Computed values

At the PBE level, AgBiS2 in R-3m (+2.4% uniaxial strain along [11-20]) shows a calculated band gap E$_{g}$ of 0.26 eV. Experimentally, unstrained AgBiS2 (phase not stated) has an optical gap of 0.9 eV (reflectivity). According to HSE06@PBE, Ga$_{2}$PAs in No. 31 (uniaxial strain ε = +0.8% along [010]) has a calculated band gap E$_{g}$ of 1.93 eV. Measurements on unstrained Ga2PAs (alloy, F-43m) find a band gap of 2.0 eV (300 K). At the HSE06@PBE level, HfSiC$_{2}$ in No. 160 (under biaxial strain of +1.5% in the (0001) plane) shows a calculated band gap E$_{g}$ of 2.11 eV. At the LDA level, HfSnSSe3 in P3m1 (remark: doubtful: the gap is so narrow that the bands may be crossed or inverted) shows a calculated band gap E$_{g}$ of 0.05 eV.